HSE06 gives LuBiO4 in Cmmm, no. 65 a theoretical bandgap of 1.60 eV.

the study of a defect (r²SCAN+rVV10, against HSE06's band edges, with one trapped carrier's self-interaction removed) predicts that Pb_Bi in BiThI7 in C2/m, no. 12 has a mid-gap defect formation energy in the most favourable chemical-potential limit of 0.32 eV, a peak emission energy E_em of 1.32 eV and a defect capture barrier E_b (classical) of 0.48 eV.

r2SCAN predicts that α-Na2MgPb has a calculated density of 4.05 g/cm3, an energy relative to the most stable decomposition products of -32 meV atom⁻¹, a cohesion energy of 1.92 eV/atom and an electronic density of states at the Fermi level N(E_F) of 0.02 per eV per atom.

PBEsol predicts that −0.5%-strained Si-face 3C-SiC(111) terminated with H, OLi and SiH3 in a 1:1:1 ratio has a grafting energy E_graft of -0.618 eV per site.

r2SCAN gives Ca3Si4 in P21/m, no. 11 a magnetization M of 0.00 Bohr magnetons per atom.

VASP (PBE+U) gives the Li–S pair defect (host: Ga19In17N36, thickness: 10 nm) an E_t − E_v of 0.8446 eV, an electron capture barrier ΔE_b of 0.0894 eV and a common logarithm of the Shockley–Read–Hall recombination lifetime of -9.07 s.

HSE06 gives CsLaBe4N4 in P4/mbm a theoretical minimum direct band gap of 1.93 eV.

Our DFT code (PBE-D4) predicts that Zr in OFF-type silica with 2 Ge has a H2O binding energy of 70.7 kJ mol⁻¹, a CH3CN binding energy of 97.4 kJ mol⁻¹, a calculated density of 1.71 g/cm3 and a pore limiting diameter of 6.0 Å.

r2SCAN gives Al2O3: α-Al2O3 with 1 O and 1 H added, in charge state −1, structure 6d7784 an E − E_start of -0.35 eV.

r²SCAN+rVV10 gives NaErMgCl6 in Cc, no. 9 (remark: 4f moments left out) a magnetization M of 0.00 Bohr magnetons per atom.

HSE06 gives RbLaO2 in P63/mmc, no. 194 a theoretical minimum direct band gap of 5.03 eV.

PBE predicts that Ru Σ7(21-30) with B and W has an ideal work of separation of 5.07 J/m², a GB segregation energy of -1.20 eV per solute, a grain-boundary embrittlement energy E_emb of -0.173 eV per solute and an E_seg of the least bound solute of -0.390 eV.

r2SCAN gives the YNiGa2 (0 1 0) surface in Cmcm, no. 63 an E_a(NH3(g) dissociative adsorption, r2SCAN) of 0.00 eV, an energy barrier for NH3 dissociation from the molecularly adsorbed state (r²SCAN) of 0.82 eV, a transition-state (TS) energy for NH3 splitting at the r2SCAN level of -0.20 eV, a r2SCAN molecular adsorption energy of NH3 of -1.03 eV and a r2SCAN final-state (FS) energy of NH3 split into neighbouring adsorbates of -1.42 eV.

Our DFT code (r²SCAN) predicts that GaAs with 25% AlAs, doped with 10^18.35 cm⁻³ Be, grown at 400 °C with anion share 1 and 10^−1 bar of hydrogen, annealed at 400 °C has a log10 of the free hole concentration p in cm⁻³ of 18.26 and a dopant supersaturation of -0.0609 eV.

r2SCAN gives Sr2CaTeO6 in C2/m, no. 12 a volume of 13.9 Å³ per atom. Measurements on Sr2CaTeO6 (P21/c) find a volume of 13.91 Å³/atom (diffraction).

r2SCAN gives PtAl3 in P63/mmc, no. 194 a calculated density of 7.27 g/cm3, an energy relative to the most stable decomposition products of 215 meV atom⁻¹, a cohesion energy of 4.63 eV/atom and an electronic density of states at the Fermi level N(E_F) of 0.42 per eV per atom.